Calculated properties

As measured, Ba4Ru3O10 (Cmce) has an ordered moment of 1 μB (for Ru, neutron powder diffraction). Ba4Ru3O10 in Cmce was studied in LAK, where its Ru spin magnetic moment ms equals 1.32 μB. Within revTPSS, RuO2 in P42/mnm is found to have a Ru spin magnetic moment ms of 0.00 μB. Within PBE+D3, 9R-BaRuO3 in R-3m is found to have a Ru spin magnetic moment ms of 0.54 μB.